DFT results

At the HSE06+D3(BJ) level, rocksalt RbF (space group Fm-3m) shows a calculated largest eigenvalue gap in the neighborhood of the Fermi level of 7.431 eV and a calculated highest occupied to lowest unoccupied eigenvalue gap of 7.431 eV. When it is measured, the band gap is 10.3 eV.
According to LDA, a neutral vacancy on the P sublattice (next to 1 Al and 3 Ga) in GaAlNP (space group P3m1) (-1% biaxial epitaxial strain on (0001) (ordered-phase indexing), 32-atom simulation cell) (remark: doubtful) has a total spin moment ms of the cell of 0.329 μB and a largest atomic spin magnetic moment of 0.034 μB.
At the HSE03 level, a sheet of α-PtO2 (space group P-3m1) (1L) shows a calculated minimum direct band gap of 3.603 eV.
According to PBE, B1 ZrC has a mean density of states in a window of roughly ±0.4 eV centred on EF of 0.155 states/eV per atom.
According to r2SCAN, WIrO4 (space group I41md) has a mean density of states in a window of roughly ±0.4 eV centred on EF of 0.444 states/eV per atom.
At the HSE06 level, a neutral W vacancy (site 1 of 4) in W4Se7Te (space group Cm) (24-atom cell) shows a calculated largest eigenvalue gap in the neighborhood of the Fermi level of 0.245 eV and a calculated highest occupied to lowest unoccupied eigenvalue gap of 0.245 eV.
According to HSE06@PBE, Ba2ZrSnO6 (space group P4/mmm) has a calculated electronic band gap of 5.21 eV. In experiments on BaZr0.5Sn0.5O3 (alloy, Pm-3m), the band gap is 4.2 eV (UV-vis diffuse reflectance at room temperature).
According to PBEsol, a (010)-oriented surface of ReCoP (space group Pnma) (3.8 Å thick layer) has a mean nearest-neighbour (NN) spacing of 2.213 Å, a vertical distance between the film's topmost and bottommost nuclei of 2.454 Å and a min. internuclear distance of 2.117 Å.
At the WC level, a neutral vacancy on the Se sublattice (site 2 of 2) in Cd3S2Se (space group Cm) (vs. pure elements, 36 atoms/cell) (remark: doubtful: it includes the strain energy of another functional's geometry) shows an E_f of 2.45 eV.
At the optB86b-vdW level, a sheet of SnPtS2Se2 (space group C2/m) (number of layers: 2) shows an electron affinity (EA) of 5.12 eV.
According to PET-OMat-S (machine-learned potential), KLiSnN2 (space group P-4m2) has an elastic tensor component C44 of 6.10 GPa and a Hill-averaged Poisson ratio of 0.320.
At the PBEsol level, EuZn2As2 (space group P-3m1) (remark: doubtful) shows a mean density of states in a window of roughly ±0.4 eV centred on EF of 0.544 states/eV per atom and a spin polarisation of the electronic states near the Fermi level of 75.53 %.
At the r2SCAN level, a sheet of HfSnTe4 shows a mean density of states in a window of roughly ±0.4 eV centred on EF of 0.304 states/eV per atom.
At the PBE level, the (111) surface of fluorite-type CoSi2 (space group Fm-3m) (9.3 Å film) shows a surface energy per unit area of 1.52 J m-2.
According to PBE, Fe on the Al site in Ti3W3Al2C4 (space group P-3m1) (x_Fe = 16.7%) has a unit cell dimension a of 3.025 Å, a c-axis lattice parameter of 18.72 Å, a ⟨d⟩ from the doped site to its 12 NNs of 2.915 Å and a relative variation of the volume per atom of -0.254 %.
At the r2SCAN level, a neutral vacancy on the Au sublattice (next to 12 Au) in CuAu7 (space group Fm-3m) (32-atom supercell, Au-rich conditions) shows an E_f of 0.25 eV.